{"formula": "ordered ZnS₀.₂₅Se₀.₇₅", "sg": "Cm, #8", "case": "Cm order with 46% unlike pairs", "xc": "PBE+D3", "volume [Å³ per atom]": 22.0}
{"formula": "Sc3AlN4", "sg": "P4/mmm", "case": "+2.4% uniaxial strain along [110], other dimensions held", "xc": "PET-OMAD-S+D3(BJ) (machine-learned potential)", "lowest optical phonon at the zone centre (negative if imaginary) [cm⁻¹]": -94.87}
{"formula": "Sr₂CaTi₃O₉", "sg": "P4/mmm, #123", "case": "at 4.5 GPa", "xc": "DFT-PBEsol", "lattice constant a [Å]": 3.850, "lattice constant c [Å]": 11.54, "density [g/cm³]": 4.881, "mean distance to the nearest neighbour [Å]": 2.078}
{"formula": "rock-salt GeS", "lab value": "GeS (Pnma): volume 20.48 Å³/atom (diffraction)", "xc": "DFT-PBE", "volume [Å³ per atom]": 20.3}
{"formula": "TiMoN₂", "sg": "P6̄m2, #187", "xc": "PET-OMAD-S (machine-learned potential)", "lowest optical phonon at the zone centre (negative if imaginary) [cm⁻¹]": 229.6}
{"formula": "PtRu₂GaAl₂", "sg": "Cmmm, #65", "case": "at 5 GPa", "xc": "DFT (r2SCAN)", "density of states at the Fermi level [states/eV per atom]": 0.197}
{"formula": "TiVCN", "sg": "R3m, #160", "xc": "rev-vdW-DF2", "density of states within about 0.2 eV of the Fermi level [states/eV per atom]": 0.428, "mean Fermi velocity [10⁵ m/s]": 4.210}
{"formula": "IrAgCdSn", "sg": "P21", "case": "-1.6% biaxial strain in the (100) plane", "xc": "DFT-PBE", "longest distance from Ag to its first shell of neighbours [Å]": 3.359, "strain normal to the (100) plane [%]": 1.295}
{"formula": "CuAu-type NaBi", "lab value": "band gap 0 eV (a metal, no gap)", "xc": "DFT-PBEsol", "theoretical band gap [eV]": 0.00}
{"formula": "TiPd", "sg": "R-3m", "lab value": "TiPd (Pm-3m): volume 16.08 Å³/atom (diffraction)", "xc": "MEAM (force field)", "volume [Å³ per atom]": 15.6}
{"formula": "ordered Mg₀.₂₅Zn₀.₇₅O", "sg": "Pm, #6", "lab value": "Mg0.25Zn0.75O (alloy, P63mc): band gap 3.83 eV (film, optical absorption)", "xc": "hybrid DFT (HSE06)", "theoretical band gap [eV]": 3.03}
{"formula": "Hf₃Te₄", "sg": "R3̄m, #166", "case": "-1.5% biaxial strain in the (0001) plane", "xc": "PBE+D3(BJ)", "volume [Å³ per atom]": 26.3}
{"formula": "CoCu₃", "sg": "Pmm2, #25", "xc": "PET-OMat-S (machine-learned potential)", "remark": "without LO-TO splitting", "highest zone-center phonon [cm⁻¹]": 260}
{"formula": "Mn₂AsCl", "sg": "P4mm, #99", "xc": "vdW-DF-cx", "remark": "doubtful: it relaxed to a cell whose proportions differ from the given one's by over 8%", "volume [Å³ per atom]": 19.9}
{"formula": "Al₄Te₂SeS", "sg": "P31m, #157", "xc": "DFT (LDA)", "volume [Å³ per atom]": 26.1}
{"formula": "LaAlO₃", "sg": "I4/mcm, #140", "case": "at 16 GPa", "lab value": "LaAlO3 (Pm-3m) at ambient pressure: volume 11.08 Å³/atom (diffraction)", "xc": "MACE-MPA-0+D3(BJ) (machine-learned potential)", "volume [Å³ per atom]": 10.2}
{"formula": "LaPtAl₃", "sg": "I4mm, #107", "xc": "rev-vdW-DF2", "volume [Å³ per atom]": 20.3}
{"formula": "TaWMo₂Si₈", "sg": "Pmmm, #47", "case": "+1.5% biaxial strain in the (100) plane", "xc": "LDA (VWN)", "density of states within about 0.4 eV of the Fermi level [states/eV per atom]": 0.222}
{"formula": "4H-ZnS", "sg": "P6₃mc, #186", "case": "+1.5% biaxial strain in the (0001) plane", "lab value": "unstrained ZnS (4H, P63mc): band gap 3.85 eV", "xc": "DFT-PBEsol", "theoretical band gap [eV]": 1.92}
{"formula": "CdI2-type MgCl₂", "case": "+1.5% biaxial strain in the (0001) plane, other dimensions held", "xc": "DFT-PBEsol", "hole mass (harmonic mean over directions) [m_e]": 1.299}
{"formula": "VNiSi", "sg": "F-43m", "case": "+4.5% biaxial strain in the (111) plane, other dimensions held", "xc": "DFT-PBE", "theoretical band gap [eV]": 0.00}
{"formula": "Zr₂VPd₃Si₃", "sg": "Amm2, #38", "xc": "PET-OMat-S (machine-learned potential)", "volume [Å³ per atom]": 15.8}
{"formula": "SiC", "sg": "P3m1, #156", "case": "+2.25% shear strain between [0001] and [1-100]", "lab value": "unstrained SiC (3C): band gap 2.3 eV (indirect; same value listed for 0 K and room temperature)", "xc": "DFT (LDA)", "theoretical band gap [eV]": 1.58}
{"formula": "rock-salt EuO", "case": "-0.5% uniaxial strain along [111]", "lab value": "unstrained EuO (B1 (NaCl), Fm-3m): a = 5.16 Å, density 8122 kg/m³", "xc": "DFT-PBE", "lattice constant a [Å]": 5.052, "density [g/cm³]": 8.651, "mean distance to the nearest neighbour [Å]": 2.526, "shortest distance from Eu to its first shell of neighbours [Å]": 2.526, "longest distance from Eu to its first shell of neighbours [Å]": 2.526, "mean transverse strain [%]": 0.116}